rev-vdW-DF2 gives the (100) surface of HfGeTe in P4/nmm (7.7 Å film) a workfunction of 4.5 eV.

DFT (PBEsol) predicts that the (10-10) surface of TiTaAl in P63/mmc (7.9 Å film) has a workfunction of 4.0 eV.

DFT (r2SCAN) gives a (110)-oriented HfNb2Mo8 surface in C2/m (9.3 Å thick film) a workfunction of 3.7 eV.

hybrid DFT (HSE06) gives the (100) surface of Ta2Nb in I4/mmm (8.2 Å film) a workfunction of 3.6 eV.

PBEsol+D3(BJ) gives a (101)-oriented Mg5Zn4Al4 surface in I4/m (11.3 Å thick film) a workfunction of 3.9 eV.

HSE12s predicts that the (100) surface of Zr2Zn3 in Fdd2 (9.3 Å film) has a workfunction of 3.7 eV.

DFT (r2SCAN) predicts that a (010)-oriented Sc6Ge2PTe3 surface in C2/m (17.7 Å thick film) has a workfunction of 4.0 eV.

hybrid DFT (HSE06) predicts that a (11-20)-oriented Pd2NiGe4 surface in R-3m (7.7 Å thick film) has a workfunction of 4.7 eV.

DFT-LDA gives a (0001)-oriented α-Co surface in P6_3/mmc (9.9 Å thick film) a workfunction of 5.4 eV. When the (0001) surface of Co (P63/mmc) is measured, the work function is 5.1 eV (hcp, (0001) face, 300 K, photoemission).

DFT (r2SCAN) gives the (001) surface of PdHg in P213 (13.0 Å film) a workfunction of 4.5 eV.

hybrid DFT (HSE06) gives a (100)-oriented CaCuAl surface in Pnma (3.5 Å thick film) (remark: doubtful) a workfunction of 3.1 eV.

DFT-LDA gives a (110)-oriented V3S4 surface in C2/m (6.1 Å thick film) (remark: not the ground state) a workfunction of 5.1 eV.

DFT (r2SCAN) predicts that a (0001)-oriented Au2In3 surface in P6_3/mmc (19.9 Å thick film) has a workfunction of 3.8 eV.

r2SCAN+SOC predicts that a (110)-oriented TiAu2Al surface in Fm-3m (11.3 Å thick film) has a workfunction of 4.6 eV.

hybrid DFT (HSE06) predicts that the (001) surface of Ti2NbIn in Cmcm (9.4 Å film) has a workfunction of 4.4 eV.

HISS gives a (110)-oriented MoAl4 surface in I4/m (9.3 Å thick film) a workfunction of 4.1 eV.

rev-vdW-DF2 gives a (100)-oriented Nb6WRh surface in I4/mmm (4.6 Å thick film) a workfunction of 4.7 eV.

DFT-LDA predicts that a (010)-oriented Sc2CoSi2 surface in C2/m (7.8 Å thick film) has a workfunction of 3.9 eV.

DFT (PBEsol) predicts that a (10-10)-oriented Pd2AuZn6 surface in P-62m (19.1 Å thick film) has a workfunction of 4.7 eV.

AM05 predicts that a (100)-oriented Zr2AuC surface in Cmcm (4.9 Å thick film) has a workfunction of 3.1 eV.

DFT (PBEsol) predicts that a (110)-oriented MoCr surface in Pm-3m (6.3 Å thick film) has a workfunction of 4.8 eV.

HISS gives a film, in (110) orientation, of Fe3PtNi2 (thickness t ≈ 7 Å (ordered-cell indices), Ru substitution at the outermost Fe sites) (remark: doubtful) a workfunction of 4.9 eV.

TASK gives a (100)-oriented YFeCrSi2 surface in I-4m2 (5.8 Å thick film) (remark: doubtful) a workfunction of 3.7 eV.

DFT (r2SCAN) predicts that a (0001)-oriented AuAl surface in P6_3/mcm (9.5 Å thick film) has a workfunction of 4.7 eV.

DFT (r2SCAN) predicts that a (110)-oriented AgCu4Zn5 surface in P4/mmm (8.1 Å thick film) has a workfunction of 4.6 eV.

DFT (r2SCAN) predicts that a (100)-oriented CeFe2P2 surface in I4/mmm (7.6 Å thick film) has a workfunction of 4.1 eV.

DFT-LDA predicts that a (110)-oriented Pd7In3 surface in C2/m (7.8 Å thick film) has a workfunction of 4.9 eV.

DFT (r2SCAN) predicts that a (010)-oriented Ca4AuSnN2 surface in Amm2 (3.5 Å thick film) (remark: doubtful: the cells may differ in a second way, such as a distortion that only some of them made, so their differences needn't come from the stated change) has a workfunction of 2.7 eV.

DFT-LDA gives a (001)-oriented Ni3P surface in Cmcm (9.9 Å thick film) a workfunction of 4.5 eV.

DFT (PBEsol) gives a (001)-oriented Ta2Pd surface in Fmmm (12.8 Å thick film) a workfunction of 5.1 eV.

DFT (PBEsol) gives a (100)-oriented VCo2NiSi5 surface in Imm2 (3.7 Å thick film) a workfunction of 4.6 eV.

DFT-LDA predicts that the (110) surface of AgCu5 in P4/mmm (5.6 Å film) has a workfunction of 4.7 eV.